First-principles data

Calculations on In4Bi3Se (I-42m) with r2SCAN meta-GGA yield a volume of 37.5 Å³/atom.

With AM05+U, we obtain for AcCuTeO6 (P312) a magnetic moment of 0.22 Bohr magnetons per atom.

With r2SCAN meta-GGA, we obtain for CrHfAs2 (P-3m1) (-2% biaxial strain in the (0001) plane) an average DOS within approximately ±0.4 eV of the Fermi level of 0.385 states/eV per atom, a max. Γ phonon freq. (computed cell) of 253.8 cm-1, a highest spin moment of any atom of 3.127 Bohr magnetons, an E(ε) − E(0) of 8.399 meV/atom and an average in-plane stress (tensile positive) of -3.725 GPa.

Calculations on ScNbS4 (P2/c) with r²SCAN+D3(BJ)-ATM yield a volume of 21.0 Å³/atom.

With HSE06 hybrid DFT, we obtain for Ti4RhIn (P4/mmm) (remark: doubtful: it relaxed to a cell whose proportions differ from the given one's by over 8%; without LO-TO splitting) a highest phonon wavenumber at q = 0 (without LO–TO splitting) of 348 cm-1.

Calculations on AgGaTe2 (I-42d) with PBE0 yield a calculated band gap E_g of 1.76 eV. In experiments on it, the band gap is 1.32 eV (chalcopyrite, 300 K).

With PET-OMat-S (machine-learned potential), we obtain for CrMn2Ga (Fm-3m) (+2.4% biaxial strain in the (001) plane, other dimensions held) (remark: without LO-TO splitting) a highest phonon wavenumber at q = 0 (without LO–TO splitting) of 251 cm-1.

Calculations on copper aluminium ditelluride (I-42d) with HSE06 hybrid DFT yield a calculated E_g (direct) of 2.185 eV. When it is measured, the band gap is 2.06 eV.

Calculations on Al3P2As (Imm2) (ε_biax = +1.5% in the (100) plane) with GFN1-xTB (tight binding) yield a volume of 21.9 Å³/atom.

Calculations on WZn (P2_1/m) with r2SCAN meta-GGA yield a mean distance between the tungsten site and the 14 closest atoms of 2.863 Å.

Calculations on InAlWO6 (P-31c) (ε_biax = +1% in the (0001) plane) with r2SCAN meta-GGA yield an E(ε) − E(0) of 2.673 meV/atom and an average in-plane stress (tensile positive) of 3.873 GPa.

With WC, we obtain for sodium nickel dioxide (P2_1/c) a ΔE_f of -1.31 eV per atom.